Simulation summary

GFN1-xTB (tight binding) gives rhombohedral ordered Si$_{0.5}$Ge$_{0.5}$ (space group R3m) ((0001) biaxial strain, ε = +1%) an energy relative to the unstrained cell of 2.186 meV/atom and a mean in-plane stress, positive in tension of 1.482 GPa. PBEsol gives tetragonal BaSrTi$_2$O$_6$ (space group P4/mmm) ((100) biaxial strain, ε = +1.2%) a lowest optical phonon at the zone centre (negative if imaginary) of -192.6 cm⁻¹, a mean electronic relative permittivity of 6.590 and a long-wavelength refractive index (mean over directions) of 2.567. When Ba0.5Sr0.5TiO3 (alloy, Pm-3m) is measured, the electronic permittivity is 5.43 (298 K, square of refractive index, film deposited at 25% OMR, refractive index squared) and the refractive index is 1.97 (film, at 800 nm). PBEsol predicts that orthorhombic LaZn$_2$ (space group Imma) has a density of states within about 0.2 eV of the Fermi level of 0.793 states/eV per atom. PBE+U predicts that trigonal AuCdVF$_6$ (space group P$\bar{3}$1c) has a lattice constant a of 5.770 Å and a lattice constant c of 9.362 Å. rSCAN predicts that hexagonal HfZr$_5$N$_6$ (space group P$\bar{6}$m2) has a density of states within about 0.4 eV of the Fermi level of 0.260 states/eV per atom. PBE+D3(BJ) predicts that hexagonal SnReS$_4$ (space group P$\bar{6}$m2) (-3% strain applied along the [1$\bar{1}$00] axis) has a volume of 19 Å³/atom. rigid-ion Morse (force field) gives rock-salt SrO a volume of 17 Å³/atom. Measurements on it find a volume of 17.19 Å³/atom (298 K, diffraction). MACE-MPA-0+D3(BJ) (machine-learned potential) gives monoclinic ordered Ga$_{0.5}$Al$_{0.5}$P (space group Cm) (Cm configuration, 56% heteroatomic pairs) a formation energy of -0.5 eV/atom. MACE-MPA-0 (machine-learned potential) gives rhombohedral KLuS$_2$ (space group R$\bar{3}$m) (P = 0.5 GPa) (remark: without LO-TO splitting) a highest zone-center phonon frequency of 275 cm-1. Experimentally, KLuS2 (R-3m) at ambient pressure has a highest zone-centre phonon of 287 cm⁻¹ (single crystal, 300 K, Raman). r2SCAN gives monoclinic CrF$_2$ (space group P2$_1$/c) (+2.25% strain applied along the [100] axis) a net magnetic moment of 1.3 μB/atom. r2SCAN+rVV10 gives rutile VO2 (space group P42/mnm) (+1% uniaxial strain along [001]) a net magnetic moment of 0.3 μB/atom. r2SCAN gives cubic GeZrO$_3$ (space group Pm$\bar{3}$m) a calculated smallest direct gap of 2.098 eV. r2SCAN predicts that tetragonal PtSe (space group P4$_2$/mmc) (in the PtS lattice) has a mean distance to the nearest neighbour of 2.321 Å and a mean distance from the Se site to its 4 nearest neighbours of 2.321 Å. PBEsol gives trigonal Ge$_3$N$_4$ (space group P31c) ((0001) biaxial strain, ε = +1%) (remark: doubtful) a hole mass (harmonic mean over directions) of 1.321 m_e. PET-OMat-S (machine-learned potential) gives monoclinic GeSiN$_2$O (space group Cm) (-2% strain applied along the [100] axis) an energy relative to the unstrained cell of 2.487 meV/atom and a uniaxial stress, positive in tension of -3.251 GPa. PBE gives cubic Tl$_2$WCl$_6$ (space group Fm$\bar{3}$m) a volume of 28 Å³/atom. PBE gives tetragonal ScInAl$_2$As$_4$ (space group I4/mmm) a density of states within about 0.2 eV of the Fermi level of 0.393 states/eV per atom. PBE predicts that fcc CoH has a density of states within about 0.2 eV of the Fermi level of 0.633 states/eV per atom, a mean Fermi velocity of 3.470 10⁵ m/s, a spin polarisation near the Fermi level of -56.86 %, a shear modulus (Hill average) of 113.3 GPa, a Young's modulus (Hill average) of 288.1 GPa and an elastic constant C11 of 350.1 GPa. PBEsol gives rock-salt ZrN a density of states within about 0.2 eV of the Fermi level of 0.327 states/eV per atom, a mean Fermi velocity of 10.35 10⁵ m/s, a Young's modulus (Hill average) of 406.9 GPa, an elastic constant C12 of 108.6 GPa and an elastic constant C44 of 123.2 GPa. Measurements on it find a Young's modulus of 510 GPa (fcc), a C12 of 88 GPa (rock salt) and a C44 of 138 GPa (rock salt). EAM (force field) gives trigonal CoNiCu (space group P3m1) a lowest optical phonon at the zone centre (negative if imaginary) of 108.2 cm⁻¹. PBE predicts that orthorhombic CrBiO$_4$ (space group Cmcm) has a volume of 13 Å³/atom. PBE+D3(BJ) predicts that trigonal InGaAlAs$_3$ (space group P3m1) has a calculated band gap of 0.2 eV. r2SCAN predicts that rhombohedral LiAgCl$_2$ (space group R$\bar{3}$m) (-2% strain applied along the [0001] axis) has a mean transverse strain of 0.830 %. PBEsol gives trigonal ordered Hg$_{0.5}$Zn$_{0.5}$Te (space group P3m1) (+1.5% strain applied along the [0001] axis) an energy relative to the unstrained cell of 1.444 meV/atom and a uniaxial stress, positive in tension of 1.045 GPa.